Calculated properties

| formula | space group | system | functional | remark | result | experiment |
|---|---|---|---|---|---|---|
| Al3 Co1 | P4/mmm | - | r²SCAN | - | frequency of the lowest Γ-point optical mode (negative values denote imaginary frequencies) 120.8 cm-1 | - |
| Ge1 N4 Si2 | Pm | ε_[010] = +2%, uniaxial | LDA | - | energy relative to the unstrained structure 5.578 meV atom⁻¹; longitudinal stress in uniaxial tension (+) or compression (−) 8.605 GPa | - |
| Ba1 Mg1 S2 | R-3m | - | revPBE | - | atomic volume 25.5 Å3/atom | - |
| Mo1 S4 Ti1 | P-6m2 | under an applied pressure of 4 GPa | r2SCAN+rVV10 | - | calculated bandgap energy 0.00 eV | - |
| AuHO2 | - | sheet | r2SCAN+D3(BJ) | doubtful | ionisation energy 6.62 eV | - |
| Co1 Ir3 | Cmmm | +0.75% equibiaxial strain in (001) | PBE | - | N(E) within ~0.4 eV of EF 1.177 states/eV per atom; maximum site-projected spin moment 1.463 μ_B | - |
| B4 V3 | Immm | -0.8% equibiaxial strain in (001) | optB88-vdW | - | atomic volume 8.4 Å3/atom | unstrained B4 V3 (Immm): volume 8.52 Å³/atom (diffraction) |
| Ga1 Li1 S2 | P3m1 | - | mBJ | - | CBM effective mass 0.30 mₑ | - |
| Au1 I1 | - | two-dimensional crystal | HSE06 | - | calculated bandgap energy 3.13 eV | - |
| Ga1 In3 N4 | P2/m | - | PBEsol | - | cell length a 5.590 angstrom; lattice constant b 3.221 angstrom; lattice parameter c 10.69 angstrom; crystal density 8.235 g/cm3; average nearest-neighbour interatomic distance 2.237 angstrom; conventional unit cell angle β 100.1 deg | - |
| Mo1 N2 Ti1 | P-3m1 | - | r²SCAN | - | atomic volume 9.8 Å3/atom | - |
| Sc2Bi2AsCl | P3m1 | - | PBE+D3(BJ) | - | ΔEf -0.65 eV atom⁻¹ | - |